SrPtSn(210) surface (Pnma, no. 62) | r2SCAN+rVV10 | E_surf 0.98 J m⁻²
KYP4O12 (C2/c, no. 15) | r2SCAN+rVV10 | theoretical density 3.24 g cm⁻³ | decomposition energy (negative if stable) -20 meV/atom | energy of cohesion 5.69 eV atom⁻¹
BiInTe (P-3m1, no. 164) | r2SCAN+rVV10 | bulk modulus K 24 GPa
Hf6NiTe2(11-21) surface (P-62m, no. 189), non-spin-polarized | r2SCAN meta-GGA | E_surf 1.60 J m⁻²
Ti8SnSi7 (P-1, no. 2) | r2SCAN meta-GGA | G-modulus 92 GPa | Young's modulus 227 GPa
Ag2InGaS4 (I-4, no. 82) | HSE06 hybrid DFT | total magnetic moment per atom 0.00 μB per atom
Cd3MnTe4 (Pmm2, no. 25) | r2SCAN meta-GGA | theoretical density 5.45 g cm⁻³ | decomposition energy (negative if stable) 7 meV/atom | energy of cohesion 2.51 eV atom⁻¹
Ca4Te3S (R3m, no. 160) | r2SCAN+rVV10 | total magnetic moment per atom 0.00 μB per atom
Nb2Rh5(010) surface (Cmmm, no. 65) | r2SCAN meta-GGA | E_surf 2.70 J m⁻²
ZnMnTi2O6 (R3, no. 146) | HSE06, on the structure from r2SCAN+U, of the electrons alone, at long wavelengths | birefringence 0.186 | index of refraction 2.228
BaSn2P2 (R-3m, no. 166) | r2SCAN meta-GGA | G-modulus 33 GPa | Young's modulus 79 GPa
Ga4SnO8 (C2/m) | HSE06 hybrid DFT | computed VBM–CBM gap 4.11 eV
MgHgSn2P4 (I-4, no. 82) | DD-RSH-CAM with spin-orbit coupling | computed VBM–CBM gap 1.29 eV
Ag2BeSiSe4 (I-4, no. 82) | HSE06 hybrid DFT | computed VBM–CBM gap 2.48 eV
Sc12Co6Al(301) surface (Im-3, no. 204) | r2SCAN meta-GGA | electron work function 3.17 eV
VFe4Co(0001) surface (P3m1, no. 156) | r2SCAN meta-GGA | E_surf 2.61 J m⁻²
CaAu10Al2 (Fmmm, no. 69) | r2SCAN meta-GGA | theoretical density 14.05 g cm⁻³ | decomposition energy (negative if stable) 10 meV/atom | energy of cohesion 3.68 eV atom⁻¹ | Fermi-level density of states 0.27 per eV per atom
NiAs-type CuSn (P63/mmc) | r2SCAN meta-GGA | cell volume per atom 18.6 A^3/atom; vs experiment: volume 19.33 Å³/atom (diffraction)
Ca2AgTaO6 (P21/m, no. 11) | HSE06 with spin-orbit coupling where it matters, at 300 K | m*_DOS,h (HSE06) 3.75 m0
CaLaPt2P2 (P-3m1) | the Boltzmann equation for a metal (on r2SCAN's electron-phonon coupling, with PBEsol's spin-orbit correction) | electronic mean free path ℓ at T = 300 K from r²SCAN, with any spin–orbit coupling correction included 14.1 nm | r2SCAN electron-phonon resistivity at 300 K, SOC-corrected where applicable 20.44 μΩ-cm | r2SCAN resistivity of a square wire of width 8 nm at 300 K, including any spin-orbit correction 26.7 μΩ-cm | Drude relaxation time at 300 K (r2SCAN, with any spin-orbit correction) 16.0 fs | maximum-to-minimum directional resistivity ratio from r2SCAN with any spin-orbit coupling correction 55.08 | r2SCAN electron-phonon resistivity at 300 K in the lowest-resistivity direction, including any SOC correction 13.75 μΩ-cm
Au2AsP2(001) surface (C2/m, no. 12) | r2SCAN meta-GGA | electron work function 4.83 eV
Pr3GaGe3 (Imm2, no. 44) | r2SCAN meta-GGA | clean-limit coherence length (r2SCAN) 1343 nm | London magnetic penetration depth of the defect-free crystal 81 nm | λep⟨(ħω)²⟩ with the r²SCAN functional 82 meV² | r2SCAN logarithmically averaged phonon energy ħω_log 11.8 meV
Sb2TeSe2 (C2/m) | HSE06 hybrid DFT | computed VBM–CBM gap 0.68 eV
stannite CuZn2InS4 | strained cells' levels (r2SCAN, without spin-orbit coupling) | electron DP constant 5.6 eV
rhombohedral C60 polymer (C) | r2SCAN+rVV10 | computed VBM–CBM gap 0.80 eV; vs experiment: C (diamond, Fd-3m): band gap 5.48 eV (0 K)
Ti3GaN (Cmcm, no. 63) | r2SCAN meta-GGA | phonon-limited resistivity along the most conductive direction at 300 K 15.63 μΩ-cm
CsMgH3 (R-3m, no. 166) | r2SCAN with independent particles and HSE06's gap, at long wavelengths | long-wavelength birefringence in the independent-particle approximation 0.003 | n(0) (IPA) 1.81
MnP-type ZrTe (Pnma, no. 62) | the Boltzmann equation for a metal (r2SCAN, scaled by Ziman's formula, with PBEsol's spin-orbit correction) | phonon-limited resistivity at 77 K from the Ziman formula (r2SCAN, including any spin-orbit correction) 14.51 μΩ-cm
TiNiZn3 (Pm-3m) | r2SCAN meta-GGA | cell volume per atom 13.7 A^3/atom
LiHfAu4 (C2/m, no. 12) | r2SCAN meta-GGA | computed VBM–CBM gap 0.00 eV
LaScZn4 (P6/mmm, no. 191) | isotropic Eliashberg theory in r2SCAN | isotropic Eliashberg Tc (r2SCAN) 1.0 K
SrTeO3 (R-3, no. 148), temperature: 300, mass of: Sr, mass: 40.1 | Boltzmann equation in r2SCAN, with Sr's mass set to 40.1 | relative coherence contribution to the lattice thermal conductivity at 300 K (BTE, r2SCAN, one element's mass changed) 42.71 % | relative weight of four-phonon processes in the scattering of heat-conducting phonons at 300 K after changing the mass of one atomic species (r2SCAN Boltzmann transport) 32.8 % | Λ50 at 300 K (phonon BTE, r2SCAN, mass of one element changed) 11.6 nm | BTE-calculated LTC along the a axis at 300 K using r2SCAN with one element assigned a different mass 1.01 W/m-K | b-axis lattice thermal conductivity at 300 K (BTE, r2SCAN) with the atomic mass of one element changed 1.01 W/m-K | r²SCAN Boltzmann transport lattice thermal conductivity κ_lat along c at 300 K with an artificial mass for one element 1.09 W/m-K